[HSE06@PBE] orthorhombic GaB2N3 in Imm2: calculated smallest direct gap = 4.566 eV
[SCAN] hexagonal BeSc2P2S in P-6m2, at a pressure of 6 GPa: calculated smallest direct gap = 1.272 eV
[PBEsol0] ZrGeO4 in Cmmm: calculated smallest direct gap = 3.746 eV
[HSE06@PBE] rhombohedral ordered Ga0.5Al0.5Sb in R3m, at a pressure of 0.5 GPa: calculated smallest direct gap = 0.726 eV
[DFT (PBEsol)] PbFI, two-dimensional structure, +0.75% in-plane biaxial strain: calculated smallest direct gap = 2.690 eV
[DFT (PBE)] tetragonal ordered PbZr0.5Ti0.5O3 in P4mm: calculated smallest direct gap = 2.479 eV
[RPBE+D3(BJ)] Ga4SeS3 in P3m1: calculated smallest direct gap = 1.433 eV
[r2SCAN meta-GGA] MgZnO2 in P4/mmm, +1.5% biaxial strain in the (001) plane, other dimensions held: calculated smallest direct gap = 3.315 eV [experiment: MgZnO2 (alloy, P63mc): band gap = 4.5 eV (film)]